DFT results

Y6N5 [C2/m] | r²SCAN+rVV10 | cell volume per atom: 16.1 Å3/atom
hexagonal La2KTe3 [P6_3/mmc] | r²SCAN+rVV10 | cell volume per atom: 36.7 Å3/atom
monoclinic GaSc2ZnCuO6 [P2_1/m] | r2SCAN meta-GGA | cell volume per atom: 11.9 Å3/atom
rhombohedral BiSe [R-3m] | r²SCAN+D4 | cell volume per atom: 30.0 Å3/atom; vs measured: BiSe (Fm-3m): volume 26.87 Å³/atom (diffraction)